DFT results

compound & space group & case & experiment & method & remark & V/N [Å³ per atom] \\
\hline
Ni$_8$PdAuSn$_2$ & P-1 & at p = 7.5 GPa & - & SOGGA & - & 12.1 \\
CaTeSe2 & P4mm & - & - & HSE06 hybrid DFT & - & 27.4 \\
Ga3Al3P2Sb4 & Cm & - & - & r2SCAN meta-GGA & - & 26.0 \\
Ba$_2$PtNiO$_6$ & Fm-3m & - & - & DFT (PBEsol) & - & 12.7 \\
Ag$_3$AsS$_4$ (silver thioarsenate) & Pmn2$_1$ & at p = 1.5 GPa & Ag3AsS4 (Pmn21) at ambient pressure: volume 22.33 Å³/atom (diffraction) & PET-OMat-S+D3(BJ) (machine-learned potential) & - & 21.0 \\
NbWZr2S8 & P3m1 & - & - & r²SCAN+D3(BJ) & - & 20.5 \\
C$_6$H$_{12}$Se$_2$ & P-1 & at p = 2 GPa & - & rVV10 & - & 9.1 \\
Li$_4$UO$_5$ & I4/m & +1.5% (001) biaxial strain & - & DFT (PBEsol) & - & 10.1 \\
ordered PbZr$_{0.5}$Ti$_{0.5}$O$_3$ & Fm-3m & - & - & r²SCAN+rVV10 & - & 13.1 \\
Fe$_4$CoRh & F-43m & - & - & r2SCAN meta-GGA & - & 12.5 \\
NbCr3C4 & Pm-3m & - & - & DFT (PBEsol) & - & 9.1 \\
Cs$_2$MgPb & Cmcm & - & - & DFT (PBEsol) & - & 46.6 \\
Cs$_2$ReF$_6$ (cesium hexafluororhenate(IV)) & P-3m1 & +0.75% (0001) biaxial strain & - & CHGNet 0.3.0 (machine-learned potential) & - & 20.5 \\
Fe$_4$CoSn$_2$ & R-3m & at p = 3 GPa & - & r2SCAN meta-GGA & - & 13.8 \\
Ir2NiCuAl6 & Amm2 & - & - & PET-OMat-S (machine-learned potential) & - & 13.9 \\
ordered MgMnS$_{1.5}$Se$_{0.5}$ & R-3m & - & - & PET-OMat-S (machine-learned potential) & not the ground state & 18.4 \\
4H-zinc(II) sulfide & - & - & volume 19.81 Å³/atom (4-layer polytype, diffraction) & r2SCAN meta-GGA & - & 19.6 \\
USbBi & P4/nmm & - & - & PET-OMat-S (machine-learned potential) & - & 28.7 \\
In$_4$Ga$_2$P$_5$As & P3m1 & ε_[1-100] = +3%, uniaxial & - & r2SCAN meta-GGA & - & 24.7 \\
Ag2CdGeS3Te & Pc & - & - & PET-OMAD-S (machine-learned potential) & - & 24.0 \\
Zn$_5$CdS$_2$Se$_4$ & P1 & - & - & Stillinger-Weber (force field) & - & 22.6 \\
Ba$_2$LaNbO$_6$ & C2/m & - & volume 15.61 Å³/atom (300 K, diffraction) & r2SCAN meta-GGA & - & 16.2 \\
Cs2CuSbCl6 & Fm-3m & - & - & GAM & - & 30.2 \\
ordered Hf$_{1.5}$Zr$_{0.5}$InC & P3m1 & - & - & DFT (PBEsol) & - & 17.4 \\